Computed values

Al$_2$Ge$_2$O$_7$ (C2/c); PET-OMAD-S (machine-learned potential); cell volume per atom: 12 Å3/atom [measured: volume 11.39 Å³/atom (diffraction)]